First-principles data

According to GGA-PBE, a cubic BaPtSi(001) slab in P2<sub>1</sub>3 (13.3 Å thin film) has a density of states within about 0.2 eV of the Fermi level of 0.427 states/eV per atom.
At the RPBE level, the (100) surface of SnSi2Ge3 in I-4m2 (8.1 Å film, hydrogen-capped) (remark: doubtful: it includes the strain energy of another functional's geometry) shows a surface energy relative to the bulk and H2 molecules of 0.143 J/m².
At the r²SCAN+D3(BJ) level, SiS2-type beryllium bromide shows a volume of 26.4 Å³ per atom. When it is measured, the volume is 26.77 Å³/atom (diffraction).
At the PET-OMat-S (machine-learned potential) level, hexagonal ordered FeSn<sub>0.5</sub>Ge<sub>0.5</sub> in P-6m2 shows a formation energy of -0.03 eV per atom.
At the GGA-PBEsol level, a (11-20) film of InN (about 7 Å thick, with Ga for the outermost In) shows an electron affinity of 4.92 eV.
At the HSE06@PBE level, the (111) surface of antifluorite Rb2Se in Fm-3m (18.4 Å film) shows a calculated band gap of 2.61 eV.
According to vdW-DF-cx, a 2D sheet of monoclinic W<sub>2</sub>MoS<sub>3</sub>Se<sub>3</sub> in Cm (2 monolayers) (remark: doubtful) has an electron affinity of 3.80 eV.
At the r²SCAN level, monoclinic HfZrSn<sub>2</sub>S<sub>8</sub> in C2/m shows a density of 4.459 g/cm³, a mean distance to the nearest neighbour of 2.552 Å, a mean distance from Zr to its 6 nearest neighbours of 2.585 Å and a mean distance from Hf to its 6 nearest neighbours of 2.556 Å.
At the r²SCAN level, substitutional Sb on the Si site (Sb<sub>Si</sub>) (site 1 of 2) in tetragonal ScSi<sub>2</sub>TaO<sub>8</sub> in I-4m2 (substitution level 1/6) shows a substitution energy of 8.38 eV.
According to PET-OMat-S+D3(BJ) (machine-learned potential), trigonal HgZn<sub>2</sub>Te<sub>3</sub> in P3m1 has a bulk modulus of 44 GPa.
At the GGA-PBEsol level, the (001) surface plane of orthorhombic tantalum monoboride (TaB) in Cmcm (6.3 Å thin film) shows a density of states within about 0.2 eV of the Fermi level of 0.365 states/eV per atom.
According to GGA-PBE, rhombohedral Li<sub>2</sub>TaNbO<sub>6</sub> in R-3 has a hole mass (harmonic mean over directions) of 1.739 m_e.